Computed values

We ran LAK on TiNb4VN6 [Pmm2] and found that its density of states within about 0.4 eV of the Fermi level is 0.498 states/eV per atom.
We ran rev-vdW-DF2 on Ga2NP [P3m1] and found that its density of states within about 0.4 eV of the Fermi level is 0.220 states/eV per atom.
When Zr4Co7Ge6 [Im-3m] (+1.6% biaxial strain in the (001) plane, other dimensions held) is calculated with PBEsol, the density of states within about 0.4 eV of the Fermi level is 0.522 states/eV per atom, the energy relative to the unstrained cell is 9.194 meV/atom and the mean in-plane stress, positive in tension is 6.404 GPa.
When W2MoReS8 [Imm2] (uniaxially strained by -1.2% along [100]) is calculated with PBE+D3(BJ), the density of states within about 0.4 eV of the Fermi level is 0.224 states/eV per atom, the energy relative to the unstrained cell is 1.498 meV/atom and the uniaxial stress, positive in tension is -2.388 GPa.
When spinel Mg2VO4 (spin-restricted) is calculated with PBE+U (remark: doubtful: the average over energy may be far from the value at the Fermi level itself, and can even change the other way), the density of states within about 0.4 eV of the Fermi level is 0.602 states/eV per atom.
We ran vdW-DF-cx on HfSi3C2Ge2 [P3m1] and found that its density of states within about 0.4 eV of the Fermi level is 0.265 states/eV per atom.
We ran LDA on CsSb2Se6 [Fd-3m] and found that its density of states within about 0.4 eV of the Fermi level is 0.573 states/eV per atom.
When LaMn2Li3 [P6/mmm] (uniaxially strained by -1.2% along [1-100]) is calculated with PBEsol, the density of states within about 0.4 eV of the Fermi level is 0.790 states/eV per atom, the largest spin moment on one atom is 3.336 μB, the energy relative to the unstrained cell is 0.440 meV/atom and the uniaxial stress, positive in tension is -0.611 GPa.
We ran PBE on ReMoO6 [P21/m] (shear strain of +4.5% between the [001] and [010] directions) and found that its density of states within about 0.4 eV of the Fermi level is 0.177 states/eV per atom, its energy relative to the unstrained cell is 16.16 meV/atom and its shear stress is 8.244 GPa.
When TaW3S8 [Pmm2] ((010) biaxial strain, ε = -1%) is calculated with LDA, the density of states within about 0.4 eV of the Fermi level is 0.220 states/eV per atom.
When MnFe2Co4Ni5 [Pmmm] (uniaxially strained by +3.6% along [001], zero transverse strain) is calculated with vdW-DF, the density of states within about 0.4 eV of the Fermi level is 1.006 states/eV per atom, the spin polarisation near the Fermi level is -31.48 % and the largest spin moment on one atom is 2.858 μB.
When Fe6Co5Ni [Cmmm] is calculated with LDA, the density of states within about 0.4 eV of the Fermi level is 1.156 states/eV per atom, the spin polarisation near the Fermi level is -68.49 % and the largest spin moment on one atom is 2.644 μB.
We ran SCAN on Hf3Sn2Se6Te4 [P3m1] and found that its density of states within about 0.4 eV of the Fermi level is 0.266 states/eV per atom.
We ran PBE on Hf3Nb2Te10 [P-3m1] (lattice parameters set to Hf3V2Te10 values) (remark: doubtful: the average over energy may be far from the value at the Fermi level itself, and can even change the other way) and found that its density of states within about 0.4 eV of the Fermi level is 0.420 states/eV per atom.
When RuCoCu4Al6 [P2/m] (pressurized to 1.5 GPa) is calculated with PW91, the density of states within about 0.4 eV of the Fermi level is 0.439 states/eV per atom.
We ran r²SCAN+rVV10 on Th2Sb2TeSe [P21/m] (at 3 GPa) and found that its density of states within about 0.4 eV of the Fermi level is 0.453 states/eV per atom.
We ran LAK on NbTiSi4 [C2/m] and found that its density of states within about 0.4 eV of the Fermi level is 0.345 states/eV per atom.
When HfZrN [Pm] is calculated with LDA, the density of states within about 0.4 eV of the Fermi level is 0.485 states/eV per atom.
When SRO [P4/mmm] is calculated with r²SCAN, the density of states within about 0.4 eV of the Fermi level is 0.424 states/eV per atom and the largest spin moment on one atom is 1.387 μB. In experiments on SrRuO3 (Pnma), the ordered moment is 1.4 μB (for Ru, neutron powder diffraction).
When iron [I4/mmm] is calculated with LAK, the density of states within about 0.4 eV of the Fermi level is 1.062 states/eV per atom and the largest spin moment on one atom is 2.590 μB. Experimentally, Fe (fcc, Fm-3m) has an ordered moment of 0.7 μB (for Fe, metastable fcc phase).
We ran PBE on CeNiSn [Pnma] and found that its density of states within about 0.4 eV of the Fermi level is 2.060 states/eV per atom.
When Pt8Ge3Si5 [Pm] (+2% uniaxial strain along [100]) is calculated with PBE, the density of states within about 0.4 eV of the Fermi level is 0.286 states/eV per atom, the energy relative to the unstrained cell is 3.035 meV/atom and the uniaxial stress, positive in tension is 2.542 GPa.
When VMoSe5 [Pm] (pressurized to 2.5 GPa) is calculated with PBE (remark: doubtful: the cells may differ in a second way, such as a distortion that only some of them made, so their differences needn't come from the stated change), the density of states within about 0.4 eV of the Fermi level is 0.622 states/eV per atom.
When GeSi5C5Sn [Pm] ((001) plane strained biaxially by +2%, remaining dimensions unchanged) is calculated with PBE+D3(BJ), the density of states within about 0.4 eV of the Fermi level is 0.101 states/eV per atom, the energy relative to the unstrained cell is 11.26 meV/atom and the mean in-plane stress, positive in tension is 7.082 GPa.